formula  symmetry  system  functional  remark  result  experiment
Mo1 S1 Se1  -  nanosheet  Stillinger-Weber (force field)  -  average two-dimensional elastic modulus E$_{2D}$ 96.61 N/m  -
Janus SnSSe  -  +1.2% uniaxial strain along [11-20]  PBE+D3  -  calculated minimum direct energy gap 1.198 eV  -
Au2 In2 S1 Se3  C2  -  MACE-MPA-0 (machine-learned potential)  doubtful: it relaxed to a cell whose proportions differ from the given one's by over 8%  volume 28.5 A^3/atom  -
Bi1 Ge1 Sc1 Te4  -  nanosheet  hybrid DFT (HSE06)  doubtful  ionization potential (IP) 6.10 eV  -
Hf1 N4 Ti2 Zr1  Pmmm  -  DFT (PBE)  -  volume 10.9 A^3/atom  -
Mo2 S6 W1  P3m1  +1% uniaxial strain along [11-20]  PBE0@PBE  -  calculated band-gap energy 1.96 eV  -
Ag1 In3  Immm  -  DFT (PBEsol)  -  enthalpy of formation 0.04 eV/atom  -
C4 Ge1 Si3  P3m1  -  GW (G0W0@PBEsol)  -  calculated band-gap energy 2.75 eV  -
2H-SiC  P6$_3$mc  at 10 GPa  Vashishta (force field)  -  volume 9.8 A^3/atom  SiC (P63mc) at ambient pressure: volume 10.34 Å³/atom (diffraction)
wurtzite BN  -  -1% uniaxial strain along [0001]  DFT (PBEsol)  -  lowest Γ-point phonon frequency excluding acoustic modes (imaginary reported as negative) 468.5 cm-1; mean high-frequency relative permittivity 4.631  unstrained BN (cubic): electronic permittivity 4.5 (polycrystal, 298 K, hot-pressed compact of crystallites, infrared reflectivity oscillator analysis)
Al1 Co1  P2$_1$3  -  DFT (PBE)  -  DOS within ~0.2 eV of E$_F$ 0.769 states/eV per atom  -
Hf2 O8 Ta1 Ti1  P$\bar{4}$m2  -  PBEsol+U  -  maximum local spin moment 0.705 Bohr magnetons  -